{"compound": "ordered Zr0.25Ti0.75As", "space_group": "P3m1", "method": "DFT-r2SCAN", "formation energy [eV/atom]": -1.1}
{"compound": "HoZr3Ir2", "space_group": "Pmc21", "system": "(010) surface", "method": "DFT-r2SCAN", "adsorption energy of F by r2SCAN [eV]": -3.205}
{"compound": "Hf2ZnB2", "space_group": "P-6m2", "method": "DFT-r2SCAN", "mean surface energy of the equilibrium shape [J/m²]": 1.968, "flatness of the equilibrium shape": 1.09, "elongation of the equilibrium shape": 1, "sphericity of the equilibrium shape": 0.95, "formation energy of a 5 nm particle [eV per atom]": -0.424}
{"compound": "Zn2Si2Sb3P", "space_group": "C2", "system": "(001) surface", "method": "DFT-r2SCAN", "remark": "may be polar", "surface energy [J/m2]": 0.7}
{"compound": "LaZn5", "space_group": "P6/mmm", "method": "r2SCAN+rVV10", "density [g/cm³]": 7.33, "energy above competing phases [meV/atom]": -2, "cohesive energy [eV/atom]": 2.45, "states at Fermi level [per eV per atom]": 0.34}
{"compound": "K2AgNbS4", "space_group": "Fddd", "method": "DD-r2SCANH with spin-orbit coupling", "excess of the least direct gap over the band gap by DD-r2SCANH [eV]": 0.00}
{"compound": "(114) ordered Ta0.125Nb0.875 surface", "space_group": "I4/mmm", "method": "DFT-r2SCAN", "work function [eV]": 4.6}
{"compound": "ThIr3", "space_group": "Pm-3m", "method": "DFT-r2SCAN", "shear modulus [GPa]": 117, "Young's modulus [GPa]": 299}
{"compound": "AuGa", "space_group": "Pnma", "method": "DFT-r2SCAN", "volume [Å³/atom]": 18, "observed": "volume 17.14 Å³/atom (diffraction)"}
{"compound": "(221) ThReB4 surface", "space_group": "Cmmm", "method": "r2SCAN+rVV10", "surface energy [J/m2]": 2.6}
{"compound": "SrTiN2", "space_group": "P4/nmm", "method": "a search for surface states (r2SCAN)", "theoretical reach of empty surface states into the gap [eV]": 0.06, "theoretical reach of filled surface states into the gap [eV]": 0.00, "theoretical part of the gap that surface states fill [eV]": 0.06}
{"compound": "rhodochrosite (MnCO3)", "method": "r2SCAN+U+rVV10", "theoretical band gap [eV]": 4.2}
{"compound": "rutile-type ZrO2", "space_group": "P42/mnm", "method": "r2SCAN+rVV10", "theoretical least direct gap [eV]": 4.11, "observed": "ZrO2 (monoclinic, P21/c): smallest direct gap 5.3 eV (electron energy loss spectroscopy)"}
{"compound": "ordered AgGaTe0.5S1.5", "space_group": "C2", "method": "r2SCAN+rVV10", "formation energy [eV/atom]": -0.5}
{"compound": "Zr4N3", "space_group": "C2/m", "system": "(31-1) surface", "method": "the study of adsorption in HSE06+D4 (starting from r2SCAN's structures)", "adsorption energy of CO by HSE06+D4 [eV]": -3.90}
{"compound": "Ba24Cr7MoO48", "space_group": "Cm", "method": "DFT-r2SCAN", "theoretical band gap [eV]": 0.9}
{"compound": "NaVSi2O6", "space_group": "C2/c", "method": "r2SCAN+U", "largest atomic moment [μB]": 1.52, "magnetisation [T]": 0.00, "lead of parallel spins over the best other order [meV per magnetic atom]": -7}
{"compound": "Ca3RuO6", "space_group": "P21/c", "method": "DFT-r2SCAN", "volume [Å³/atom]": 13}
{"compound": "(310) Ti3Ge surface", "space_group": "I-4", "method": "DFT-r2SCAN", "surface energy [J/m2]": 1.9}
{"compound": "Bi3InS6", "space_group": "P21/m", "method": "HSE06+D3", "theoretical band gap [eV]": 1.8}
{"compound": "Zr3Cu4Ge2", "space_group": "P-62m", "method": "DFT-r2SCAN", "formation energy [eV/atom]": -0.5}
{"compound": "Magnéli phase V5O9", "space_group": "P-1", "method": "DFT-HSE06", "theoretical least direct gap [eV]": 1.57, "density [g/cm³]": 4.67, "energy above competing phases [meV/atom]": 12, "observed": "band gap 0.2 eV"}
{"compound": "Ba3ZnO4", "space_group": "R-3c", "system": "(0001) surface", "method": "DFT-r2SCAN", "remark": "may be polar", "surface energy [J/m2]": 0.8}
{"compound": "ordered ZnTe0.5S0.5", "space_group": "I-42d", "method": "DFT-r2SCAN", "electronic permittivity by r2SCAN": 6.77}
{"compound": "Sc2FeGa8", "space_group": "P4/mmm", "method": "DFT-r2SCAN", "net magnetic moment [μB/atom]": 0.0}
{"compound": "KAgP2O6", "space_group": "P21/c", "system": "neutral oxygen vacancy defect, oxygen-rich environment", "method": "DFT-HSE06", "formation energy [eV]": 3.6}
{"compound": "(11-20) Zn2AlAsS2 surface", "space_group": "P3m1", "method": "DFT-r2SCAN", "ionization energy [eV]": 5.8}
{"compound": "PbLa2Te4", "space_group": "I-42d", "system": "(112) surface", "method": "DFT-r2SCAN", "surface energy [J/m2]": 0.4}
{"compound": "Re2Fe3Al4", "space_group": "C2/m", "method": "DFT-r2SCAN", "volume [Å³/atom]": 13}
{"compound": "ScAu2In", "space_group": "Fm-3m", "system": "compare: mixture", "method": "BEEF-vdW", "formation energy in BEEF-vdW [eV per atom]": -0.586, "spread of the formation energy over BEEF-vdW's ensemble [eV per atom]": 0.117, "spread of the energy above the mixture of its competing phases [meV per atom]": 28, "share of the ensemble in which it lies below the mixture of its competing phases [%]": 59}
{"compound": "TaV2W2Si10", "space_group": "C2", "method": "DFT-r2SCAN", "net magnetic moment [μB/atom]": 0.0}
{"compound": "Ga2GeO5", "space_group": "Pnnm", "method": "GLLB-SC", "theoretical excess of the least direct gap over the band gap in GLLB-SC [eV]": 0.00}